| formula | space group | case | functional | remark | result | experiment |
|---|---|---|---|---|---|---|
| cadmium bismuth chloride (Cd2BiCl) | R-3m | - | PBEsol | - | density of electronic states g(E) within roughly 0.2 eV on either side of the Fermi level 0.330 states/eV per atom; average v_F 6.865 10⁵ m/s | - |
| Ca-Cd-Ni-Zn compound CaCdNi5Zn5 | P3m1 | - | PBEsol | - | density of electronic states g(E) within roughly 0.4 eV on either side of the Fermi level 0.637 states/eV per atom | - |
| O4TeZn | - | sheet | PBE | - | valence band maximum below the vacuum level 8.08 eV | - |
| zinc tin oxide (ZnSnO3) | C2/m | - | PBE | - | electron band mass 0.23 m_0 | - |
| Ag2SiO3 | Cmcm | - | SevenNet-l3i5 (machine-learned potential) | - | ΔH_f -1.38 eV/atom | - |
| B2C2Cd3Ge3 | P-6m2 | at 6 GPa | PBEsol | - | density of electronic states g(E) within roughly 0.2 eV on either side of the Fermi level 0.304 states/eV per atom | - |
| BaSrTi2O6 | Pm | - | PBE | - | shortest Ti–X distance (X in the first shell) 1.847 Å; longest Ti–X distance (X = first-shell neighbor) 2.235 Å | - |
| tungsten telluride (WTe2) | Pa-3 | - | LDA | doubtful: it includes the strain energy of another functional's geometry | energy difference ΔE with respect to the Pmn21 phase 480.4 meV per atom | - |
| ordered HfGe0.5Si0.5O4 | Cmm2 | - | MACE-MPA-0 (machine-learned potential) | - | G_H 118.1 GPa; E_VRH 297.8 GPa; polycrystalline Poisson's ratio ν (Hill average) 0.261; v_L (polycrystal) 6.915 km/s; v_t (polycrystal) 3.930 km/s; Debye temperature from elastic constants 592.1 K | - |
| ordered Hf0.5Ti0.5O2 | Pc | - | PBEsol | - | ΔH_f -3.40 eV/atom | HfTiO4 (orthorhombic alpha-PbO2 type, disordered, Pbcn): formation enthalpy -2034 kJ/mol, or -3.513 eV/atom (powder, 298 K, oxide-melt solution calorimetry with tabulated oxide enthalpies) |
| HfS2Se2V | P-3m1 | - | LDA (VWN) | - | net magnetization 0.18 μ_B/atom | - |
| BiNbO4 | Cmmm | - | PBE | - | mean atomic volume 14.6 A^3/atom | BiNbO4 (P-1): volume 13.55 Å³/atom (diffraction) |